Computed values

When Co substituting for Ru in LaRu2Al2B in P4/mmm (1 in 8) is calculated with GGA-PBEsol, the unit-cell parameter a is 4.151 Å, the length of lattice vector c is 5.648 Å, the mean dopant–neighbour distance over the 2 closest atoms is 2.022 Å and the atomic volume change ΔΩ/Ω0 is -1.188 %. We ran WC on Ga₅InAs₂PSb₃ in #8 and found that its volume per atom is 26 Å³ per atom. We ran DFT-LDA on a two-dimensional structure of Al₂MgH₈ in #164 (3L) and found that its energy of cleavage is 0.4 J/m2. When Zn₂CaSb₂ in #164 is calculated with GGA-PBE, the volume per atom is 26 Å³ per atom. In the lab, Zn2CaSb2 (P-3m1) shows a volume of 25.50 Å³/atom (diffraction). When the (112̄0) surface plane of AlGa₂P₃ in #156 (7.7 Å thick film) is calculated with MACE-MPA-0 (machine-learned potential), the surface energy per unit area is 0.8 J/m2. When Sb_{Bi}⁰ (next to 2 Se and 4 Te) in BiSbSeTe₂ in #1 (relative to the pure elements, supercell of 30 atoms) is calculated with GGA-PBE (remark: doubtful: it includes the strain energy of another functional's geometry), the energy of formation is 0.2 eV. We ran PET-MAD-S 1.6+D3(BJ) (machine-learned potential) on AlIn₄P₃Sb₂ in #160 and found that its volume per atom is 28 Å³ per atom. We ran r²SCAN on Ge₉Si in #8 and found that its theoretical gap between the highest occupied and lowest unoccupied levels is 0.196 eV.